First-principles data

## Sn3PO4F3 (No. 146), under uniaxial strain of +1.6% in the [1-100] direction
MACE-MPA-0 (machine-learned potential) results
volume: 18.8 Å³ per atom
experiment: unstrained Sn3PO4F3 (R3): volume 17.34 Å³/atom (diffraction)

## Nb2Zr2HfN5 (No. 107), at 10 gigapascals
PBEsol results
volume: 10.8 Å³ per atom

## W2TeO9 (No. 65)
PET-OMat-S (machine-learned potential) results
volume: 15.4 Å³ per atom

## AlInZn3O6 (No. 160)
PET-OMAD-S (machine-learned potential) results
volume: 11.5 Å³ per atom

## AlSb (aluminum antimonide) (No. 216), under biaxial strain of -1.2% in the (111) plane
PBE results
volume: 29.6 Å³ per atom
experiment: unstrained AlSb (F-43m): volume 28.86 Å³/atom (diffraction)

## NbTa2N3 (No. 26)
PET-OMat-S (machine-learned potential) results
volume: 11.6 Å³ per atom

## Zr5C2N3 (No. 12), under uniaxial strain of -0.75% in the [100] direction
r2SCAN results
volume: 12.4 Å³ per atom

## BaMg2Bi2 (P-3m1)
SevenNet-l3i5 (machine-learned potential) results
volume: 35.2 Å³ per atom
experiment: volume 33.63 Å³/atom (diffraction)